First-principles data

compound & space group & case & theory & remark & result & lab value \\
\hline
SnPbSTe & P4/mmm & pressurized to 1.5 GPa & DFT-LDA & - & volume per atom 28 Å³/atom & - \\
InGaNSb & P3m1 & - & r²SCAN & - & volume per atom 22 Å³/atom & - \\
Bi2SnSb2Te7 & P3m1 & ε_biax = +1.6% in the (0001) plane & PBE0@PBE & doubtful: the step to a band edge, which was taken from another method's bands, may not hold here & computed Eg^dir 0.681 eV & - \\
tetragonal NbKO3 & - & - & GGA-PBE & - & volume per atom 13 Å³/atom & volume = 12.98 Å³/atom (diffraction) \\
ScAl2B3N6 & Amm2 & on the lattice of GaAl2B3N6 & PBE+D3(BJ) & - & ⟨dNN⟩ 1.569 Å; mean bond length between the Sc site and its 3 nearest neighbours 1.850 Å & - \\
Zr3HfSi4 & Pmmn & - & PET-OMAD-S (machine-learned potential) & - & lowest optical-branch frequency at the BZ center (negative for an imaginary mode) -119.4 cm^-1 & - \\
TiS3 & - & sheet & GGA-PBEsol & - & electron affinity 5.2 eV & - \\
MgHgS2 & P3m1 & - & GGA-PBE & - & E_f -0.8 eV/atom & - \\
CoPtSi2 & Pmn21 & - & GGA-PBE & - & volume per atom 14 Å³/atom & - \\
GaCr3 & Pm-3n & - & MACE-MPA-0 (machine-learned potential) & - & E_f 0.0 eV/atom & formation enthalpy = -47.2 kJ/mol (powder, 298 K, direct synthesis calorimetry) \\
CdSSe4 & Pmn21 & - & GGA-PBEsol & - & lowest optical-branch frequency at the BZ center (negative for an imaginary mode) -39.51 cm^-1 & - \\
TiCoLi2O4 & P-1 & - & r²SCAN & doubtful: it includes the strain energy of another functional's geometry & energy relative to the C2/m ordering 15.82 meV/atom & - \\
YCd4PO4 & P4/mmm & +1.6% biaxial strain in the (001) plane & CHGNet 0.3.0 (machine-learned potential) & - & energy relative to the unstrained structure 4.824 meV/atom; mean in-plane normal stress in the tension-positive convention 2.747 GPa & - \\
TaRuSn2O6 & Pmm2 & - & MACE-MPA-0 (machine-learned potential) & - & lowest optical-branch frequency at the BZ center (negative for an imaginary mode) -88.94 cm^-1 & - \\
Ru4GeSi3 & R3 & +2% (0001) biaxial strain, out-of-plane dimension fixed & GGA-PBEsol & - & lowest optical-branch frequency at the BZ center (negative for an imaginary mode) 141.7 cm^-1 & - \\
CuK5Sb2 & R-3m & ε_biax = -2.4% in the (0001) plane & DFT-LDA & - & energy relative to the unstrained structure 6.546 meV/atom; mean in-plane normal stress in the tension-positive convention -1.413 GPa & - \\
WHfO5 & I4mm & - & DFT-LDA & doubtful & harmonic mean of the directional hole effective masses 1.548 mₑ & - \\
Cr2NbHf2C5 & R3m & antiferromagnetic order between adjacent (10-10) planes & GGA-PBE & - & volume per atom 11 Å³/atom & - \\
SnMgO2 & P4mm & pressurized to 4 GPa & PBEsol+D3 & - & volume per atom 15 Å³/atom & - \\
cubic SnCsBr3 & - & - & MACE-MPA-0 (machine-learned potential) & without LO-TO splitting & maximum zone-center phonon frequency (no LO-TO splitting) 57 cm^-1 & - \\
cubic spinel Ga2ZnO4 & - & uniaxial strain ∥ [111]: +3% & MACE-MPA-0 (machine-learned potential) & - & volume per atom 11 Å³/atom & - \\
Cu2NCl & P3m1 & - & PET-OMat-S (machine-learned potential) & - & bulk modulus 60 GPa & - \\
CrMo3N4 & P-3m1 & - & GGA-PBEsol & - & volume per atom 9 Å³/atom & - \\
TiZrHfN3 & P-6m2 & ε_biax = +1% in the (0001) plane & GGA-PBE & - & a-axis lattice constant 3.135 Å; lattice parameter c 16.01 Å; density ρ 8.761 g cm⁻³; ⟨dNN⟩ 2.235 Å; shortest bond length from Ti to its first coordination sphere 2.208 Å; largest Ti–ligand distance in the first coordination shell 2.212 Å & - \\